[MS2] baryte (barium sulphate): bulk modulus = 56 GPa; vs experiment: bulk modulus 58.9 GPa (barite, isotropic polycrystal average)
[optB86b-vdW, Reuss's bound, as under hydrostatic pressure] ferroelectric sodium nitrite: bulk modulus = 27 GPa; vs experiment: bulk modulus 21.9 GPa (single crystal, X-ray diffraction in a diamond anvil cell)
[B3LYP] arcanite (dipotassium sulfate): bulk modulus = 27 GPa
[BLYP] alpha-lithium iridate: bulk modulus = 107 GPa; vs experiment: bulk modulus 106 GPa (single crystal, synchrotron single-crystal XRD to 3.8 GPa)
[AM05] pyrite ferrous disulfide: bulk modulus = 183 GPa; vs experiment: bulk modulus 147.9 GPa (pyrite, from elastic constants)
[optB86b-vdW, Reuss's bound, as under hydrostatic pressure] aragonite-type strontium carbonate: bulk modulus = 61 GPa; vs experiment: bulk modulus 58 GPa (strontianite, diamond-anvil direct volume measurement)
[revPBE] 3R-copper(I) chromite: bulk modulus = 142 GPa; vs experiment: bulk modulus 156 GPa (delafossite, rhombohedral, powder, high-pressure XRD)
[DFT (PBEsol)] CuSe3Br [Pmna]: bulk modulus = 21 GPa
[MS2] zinc blende indium monoantimonide: bulk modulus = 42 GPa; vs experiment: bulk modulus 47 GPa (zincblende)
[revPBE+D3] monoclinic manganese tetraboride [P2₁/c]: bulk modulus = 293 GPa; vs experiment: bulk modulus 254 GPa (monoclinic, Peierls-distorted, synchrotron powder X-ray diffraction in diamond anvil cell)
[rVV10] PbBrF [P4/nmm]: bulk modulus = 48 GPa
[MS2] L12 NbRh₃: bulk modulus = 283 GPa
[PBEsol, Reuss's bound at 300 K, on the crystal relaxed again in that] hexagonal osmium [P6₃/mmc]: bulk modulus = 423 GPa; vs experiment: bulk modulus 405.2 GPa (300 K)
[HSE06 hybrid DFT] rock salt muriate of potash [Fm3̄m]: bulk modulus = 17 GPa; vs experiment: bulk modulus 18.4 GPa
[r2SCAN+D3] orthorhombic magnesium thioindate [Imma]: bulk modulus = 77 GPa
[BLYP] rock-salt RbCl [Fm-3m]: bulk modulus = 13 GPa; vs experiment: bulk modulus 15.58 GPa (rock salt, 298 K, isothermal, from single-crystal elastic constants, ultrasonic pulse)